DFT results

Within DFT (PBEsol), the hafnium titanate (010) surface in P21212, no. 18 (10.1 Å film) is found to have an ionization energy of 6.8 eV. the zincblende SiGe (110) surface in F-43m, no. 216 (11.8 Å film, hydrogen-capped) was studied in DFT (LDA), where its ionization energy equals 4.6 eV. the alpha-quartz silicon(IV) oxide (0001) surface in P3121, no. 152 (10.9 Å film) was studied in DFT (PBE), where its ionization energy equals 8.1 eV. When SiO2 (amorphous) is measured, the ionisation energy is 9.4 eV. Within DFT (LDA), the Ga2PAs (11-20) surface in P3m1, no. 156 (7.8 Å film) is found to have an ionization energy of 5.6 eV. the hexagonal cadmium(II) telluride (11-20) surface (11.5 Å film) was studied in PBE0@PBE, where its ionization energy equals 6.2 eV. In the lab, CdTe (phase not stated) shows an ionisation energy of 5.78 eV (photothreshold). The (11-20) surface of wurtzite ZnSe in P63mc (8.0 Å film) was studied in DFT (PBEsol), where its ionization energy equals 5.9 eV. In experiments on ZnSe (F-43m), the ionisation energy is 6.7 eV (approximate value). Within hybrid DFT (HSE06), a thin film exposing the (10-10) face of cadmium(II) selenide (about 8 Å thick) is found to have an ionization energy of 6.3 eV. The (10-10) surface of wurtzite GaN in P63mc (5.6 Å film) was studied in optB88-vdW, where its ionization energy equals 5.9 eV. As measured, GaN (P63mc) has an ionisation energy of 7.5 eV (p-type; sum of electron affinity and band gap). the sodium metaantimonite (001) surface in C2/c, no. 15 (8.7 Å film) was studied in SCAN, where its ionization energy equals 4.8 eV. Zr_Hf^0 (next to 2 S and 4 Se) in a sheet of Hf2ZrS3Se3 (27-atom cell) was studied in DFT (PBE), where its ionization energy equals 5.8 eV. the KMgBi (100) surface in P4/nmm, no. 129 (9.7 Å film) was studied in HSE06@PBE, where its ionization energy equals 3.7 eV. Within PBE+D4, the θ-aluminum(III) oxide (100) surface in C2/m, no. 12 (17.4 Å film) is found to have an ionization energy of 6.8 eV. Within DFT (LDA), the (11-20) surface of InGaAlP3 in P3m1 (5.9 Å film) is found to have an ionization energy of 5.7 eV. Within rVV10, the Si2GeSn (11-20) surface in P3m1, no. 156 (6.2 Å film, hydrogen-capped) is found to have an ionization energy of 5.2 eV. A sheet of 2H-SnS2 in P-3m1 (3 layers) was studied in DFT (LDA), where its ionization energy equals 6.7 eV. When SnS2 (P-3m1) is measured, the ionisation energy is 6.44 eV (single crystal, 300 K, slight surface contamination, possible band bending, XPS). The (11-20) surface of MgAu2TiGe2 in R3m (6.4 Å film) was studied in DFT (PBE), where its ionization energy equals 4.3 eV. The (11-20) surface of wurtzite AlN in P63mc (4.7 Å film) was studied in DFT (PBE), where its ionization energy equals 5.4 eV. Experiment gives AlN (P63mc) an ionisation energy of 9.5 eV (air-exposed epitaxial film, unchanged after sputter and anneal, synchrotron ARUPS). Within DFT (r2SCAN), the chalcopyrite silver gallium disulfide (110) surface in I-42d, no. 122 (8.2 Å film) is found to have an ionization energy of 6.2 eV. the yttrium monoaluminate (11-20) surface in R-3c, no. 167 (10.5 Å film) was studied in PBE0@PBE, where its ionization energy equals 8.2 eV. the β-sodium aluminum dioxide (010) surface (7.1 Å film) was studied in DFT (PBEsol), where its ionization energy equals 5.7 eV. A thin film exposing the (010) face of CdAs (about 8 Å thick, with P for the outermost As) was studied in PBE+D4, where its ionization energy equals 4.6 eV. Within DFT (PBE), the (001) surface plane of reidite (zirconium(IV) silicate) (10.6 Å film) is found to have an ionization energy of 7.4 eV. Within PW91, a 2D form of boron monoarsenide in P3m1, no. 156 (3 layers) is found to have an ionization energy of 5.0 eV. The (010) surface of NbVO5 in Cm (7.4 Å film) was studied in r2SCAN+D3(BJ)-ATM, where its ionization energy equals 7.3 eV. Within RPBE, the antifluorite dilithium selenide (110) surface in Fm-3m, no. 225 (17.0 Å film) is found to have an ionization energy of 4.9 eV. A neutral Mo vacancy in a sheet of MoTe4Br (36-atom cell) was studied in revTPSS, where its ionization energy equals 5.0 eV. Within PBE0@PBE, the AgLiS (100) surface in Cmcm, no. 63 (4.5 Å film) is found to have an ionization energy of 6.7 eV. the zirconium disulphide (010) surface in P21/c, no. 14 (12.7 Å film) was studied in vdW-DF-cx, where its ionization energy equals 3.9 eV. Measurements on ZrS2 (P-3m1) find an ionisation energy of 6.9 eV (single crystal, (001) face, photoemission threshold). Within DFT (PBEsol), the (11-20) surface of Cd2AsBr in P3m1 (8.3 Å film) is found to have an ionization energy of 4.9 eV. A 2D form of Janus SnSSe in P3m1, no. 156 (2 layers) was studied in DFT (LDA) (remark: doubtful), where its ionization energy equals 6.1 eV. Within DFT (r2SCAN), the Al3BiAsSb (11-20) surface in P3m1, no. 156 (6.4 Å film) is found to have an ionization energy of 5.1 eV. A 2D form of BiSbSeTe2 in R3m, no. 160 (2 layers) was studied in r2SCAN+D3(BJ) (remark: doubtful), where its ionization energy equals 5.1 eV.